compound, symmetry, system, theory, remark, result, expt.
orthorhombic Zr4N4At3I, Fmm2, -, rev-vdW-DF2, -, cell volume per atom 25.1 Å3/atom, -
tetragonal Ba5CaMg4 (1 0 1), P4/mmm, slab thickness = 8.4 Å, BEEF-vdW, -, calculated electronic band gap 0.00 eV, -
Re2SSeTe2, P-1, "sheet, 2 layers", HSE06+D3(BJ), -, electron affinity 3.90 eV, -
HfZr2Ga2, P4/mbm, "(101) surface, 11.5 Å film", HSE, doubtful: it includes the strain energy of another functional's geometry, surface energy 2.01 J/m2, -
monoclinic LiInSi2O6, C2/c, "Sn-on-In substitution, site fraction 1/4", r2SCAN+rVV10, -, total spin moment ms of the cell 1 μ_B; largest local magnetic moment (spin contribution) 0.228 μ_B, -
BaHfS3, R-3c, "neutral Ba vacancy, 30-atom cell", r²SCAN, -, average outward displacement of the defect's nearest neighbors 0.072 Å; maximum atomic displacement in the host lattice 0.105 Å, -
monoclinic VSnS2Se2, P2/m, "sheet, 2L", PBEsol+SOC, "doubtful: the cells may differ in a second way, such as a distortion that only some of them made, so their differences needn't come from the stated change", net magnetization 0.13 μB per atom, -
Ba2PdGa2, C2/m, "(001) surface, 10.6 Å film", r²SCAN, -, density of states N(E) averaged over approximately EF ± 0.2 eV 0.754 states/eV per atom, -
orthorhombic Al5P3Sb2, Imm2, -, HSE, -, calculated largest gap near EF 1.344 eV; calculated ε(lowest unoccupied) − ε(highest occupied) 1.344 eV, -
orthorhombic InAlBP3 (0 1 0), Imm2, slab thickness = 7.4 Å, HSEsol, -, electron affinity 4.73 eV, -
CaYNi2As2, P-3m1, "Sb substituting for As, 25% Sb", LDA, -, density of states N(E) averaged over approximately EF ± 0.4 eV 0.664 states/eV per atom, -
tetragonal Mg2BiO4, I41/amd, "neutral O vacancy, 28-atom cell, μi = μi(pure element)", SevenNet-l3i5 (machine-learned potential), -, formation enthalpy 0.71 eV, -
Y6PbGeC2, Fm-3m, -, GGA-PBEsol, -, bulk modulus K 86 GPa, -
monoclinic CaMnF6 (1 0 0), C2/m, slab thickness = 7.8 Å, HSEsol, -, net magnetization 0.38 μB per atom, -
RuAsP, P2/m, "Sb substituting for As, 1 in 8", GGA-PBEsol, -, substitution energy 0.93 eV, -
monoclinic Sc3In3Ga2N8, Pm, "Sn-on-In substitution (site 3 of 3), site fraction 1/6", r2SCAN+SOC, doubtful: it includes the strain energy of another functional's geometry, substitution energy 1.11 eV, -
ZrSn3Se8, P-1, "S substituting for Se (site 1 of 4), 1 in 16", PET-OMat-S (machine-learned potential), doubtful: it includes the strain energy of another functional's geometry, substitution energy -0.12 eV, -
orthorhombic NaNiO2 (1 0 0), Pmmn, slab thickness = 8.4 Å, GGA-PBEsol, -, density of states N(E) averaged over approximately EF ± 0.2 eV 0.580 states/eV per atom; spin polarization P close to the Fermi level -47.16 %; largest local magnetic moment (spin contribution) 1.384 μ_B, -
chalcopyrite ZnGeP2, I-42d, "Rh-on-Ge substitution, site fraction 1/10", PBEsol+SOC, "doubtful: the moment doesn't fit the electron count, so bands are partly filled on this k-mesh", total spin moment ms of the cell 0.550 μ_B; largest local magnetic moment (spin contribution) 0.168 μ_B; magnitude of the largest atomic orbital magnetic moment 0.012 μ_B, -
monoclinic Pd3Pt2NiGe3, Pm, "Zn-on-Pt substitution (4-fold site), site fraction 1/8", r2SCAN+SOC, doubtful: it includes the strain energy of another functional's geometry, substitution energy 0.88 eV, -
rhombohedral Sr2Pt3Sn, R-3m, -, SCAN, -, density of states N(E) averaged over approximately EF ± 0.4 eV 0.439 states/eV per atom, -
tetragonal CoNi2 (0 0 1), I41/amd, slab thickness = 15.5 Å, BEEF-vdW, -, workfunction 4.87 eV, -
PdNiAu6, I4/mmm, -, r²SCAN, -, calculated electronic band gap 0.00 eV, -
2H-SiC, P63mc, -, r²SCAN, -, calculated electronic band gap 2.66 eV, "band gap = 3.33 eV (2H, indirect)"
monoclinic KAuCl2, C2/m, -, LDA, doubtful, hole eff. mass (directional harmonic avg.) 1.864 m0, -
tetragonal Ti3CuZn2, P4/mmm, -, r²SCAN, -, length of lattice vector a 2.807 Å; c-axis length 11.29 Å; D_calc 6.308 g/cm³; mean nearest-neighbor separation 2.722 Å; separation of the closest pair of atoms 2.681 Å, -
tetragonal GeSi7, P-4m2, "Sb-on-Ge substitution, site fraction 1/4", r²SCAN, -, substitution energy 1.05 eV, -
orthorhombic MgGeN2, Pna21, "Ti substituting for Ge, 1 in 8", HISS, -, calculated largest gap near EF 5.443 eV; calculated ε(lowest unoccupied) − ε(highest occupied) 5.443 eV, "MgGeN2 (Pna21): band gap = 4.28 eV (film, optical transmittance)"
rhombohedral La8Ge3AsTe4, R-3m, "neutral Te vacancy (site 2 of 2), 32-atom cell, μi = μi(pure element)", PET-OMat-S (machine-learned potential), -, formation enthalpy 3.71 eV, -
triclinic Y5Sc4In4, P-1, "Hf-on-Sc substitution, site fraction 1/8", r2SCAN+SOC, -, density of states N(E) averaged over approximately EF ± 0.4 eV 0.930 states/eV per atom, -
monoclinic Mo5S7SeTe2, Cm, "sheet, 2L", SevenNet-l3i5+D3(BJ) (machine-learned potential), -, cleavage energy 0.58 J/m2, -
SrCa2YSe4, P2/m, "neutral Ca vacancy (site 2 of 2), 32-atom cell", AM05, -, density of states N(E) averaged over approximately EF ± 0.4 eV 0.208 states/eV per atom, -